First-principles data

Zn₃NiGd₂ (space group Pmm2, no. 25), +0.75% axial strain in the [010] direction | PET-OMat-S (machine-learned potential) | V/N: 20.0 Å³ per atom
C₁₄H₁₀Al₂Cl₄O₄ (space group P1̄, no. 2) | rVV10 | V/N: 13.0 Å³ per atom [expt.: volume 13.42 Å³/atom (100 K, diffraction)]